{"formula": "AuCuGa2O4", "sg": "No. 187", "case": "(11-20) face, film thickness 7.5 Å", "xc": "DFT-HSE06", "calculated band gap [eV]": 1.33}
{"formula": "CsRb4I5", "sg": "No. 71", "xc": "DFT (LDA)", "calculated largest Eg near the Fermi energy [eV]": 3.449, "calculated HOMO-LUMO gap [eV]": 3.449}
{"formula": "La4Ga2Al", "sg": "No. 166", "xc": "DFT-HSE06", "calculated band gap [eV]": 0.00}
{"formula": "BaCrO4 (barium chromate(VI))", "sg": "No. 88", "xc": "WC", "remark": "doubtful: it includes the strain energy of another functional's geometry", "ΔHf [eV atom⁻¹]": -2.52, "lab value": "BaCrO4 (Pnma): formation enthalpy -1446 kJ/mol, or -2.498 eV per atom"}
{"formula": "TaMo3Se7Te", "sg": "No. 156", "xc": "r2SCAN+D3(BJ)", "density of states within about 0.4 eV of the Fermi energy [states/eV per atom]": 0.225}
{"formula": "Pb2CdSe3", "sg": "P-3m1", "case": "(10-10) surface, 14.6 Å film", "xc": "DFT-HSE06", "average nearest-neighbor distance [angstrom]": 2.826, "film thickness t from the outermost nuclear positions [angstrom]": 13.40, "closest atom–atom distance [angstrom]": 2.664}
{"formula": "CsCu5Se3", "sg": "No. 51", "case": "(100) face, film thickness 9.9 Å", "xc": "DFT-PBEsol", "surface energy [J m⁻²]": 0.48}
{"formula": "ScSb3Se4Te2", "sg": "No. 6", "xc": "PET-OMat-S+D3(BJ) (machine-learned potential)", "mean atomic volume [A^3/atom]": 27.2}
{"formula": "L12 FePd3", "case": "(311) face, film thickness 5.8 Å", "xc": "DFT-HSE06", "calculated band gap [eV]": 0.00, "lab value": "bulk FePd3 (Pm-3m): band gap 0 eV (a metal, no gap)"}
{"formula": "Pd2Au3CuSn6", "sg": "No. 12", "case": "(110) face, film thickness 8.2 Å", "xc": "DFT-r2SCAN", "average nearest-neighbor distance [angstrom]": 2.683, "film thickness t from the outermost nuclear positions [angstrom]": 7.293, "closest atom–atom distance [angstrom]": 2.614}
{"formula": "InAlAs2", "sg": "P3m1", "case": "(11-20) surface, 4.1 Å film", "xc": "HLE16", "E_vac − E_VBM [eV]": 6.67}
{"formula": "MgCdZn2Se4", "sg": "No. 8", "xc": "DFT-PBEsol", "orientationally averaged effective hole mass (harmonic average) [m0]": 0.263, "G_VRH [GPa]": 20.46, "VRH Young's modulus [GPa]": 54.77, "Poisson's ratio (Hill)": 0.339, "longitudinal sound speed in the polycrystalline material [km/s]": 4.129}
{"formula": "V12MoWMn2", "sg": "No. 139", "xc": "DFT-PBEsol", "mean atomic volume [A^3/atom]": 12.8}
{"formula": "LaRhSiN", "sg": "No. 129", "case": "neutral lanthanum on the rhodium site, 32-atom cell, μi = μi(pure element)", "xc": "DFT-HSE06", "remark": "doubtful: it includes the strain energy of another functional's geometry", "formation enthalpy [eV]": 6.25}
{"formula": "TlCuHfS3", "sg": "No. 63", "case": "(110) face, film thickness 7.1 Å", "xc": "DFT-PBEsol", "electron affinity (EA) [eV]": 3.80}
{"formula": "YLuGe2O7", "sg": "No. 5", "xc": "DFT-r2SCAN", "mean atomic volume [A^3/atom]": 13.9}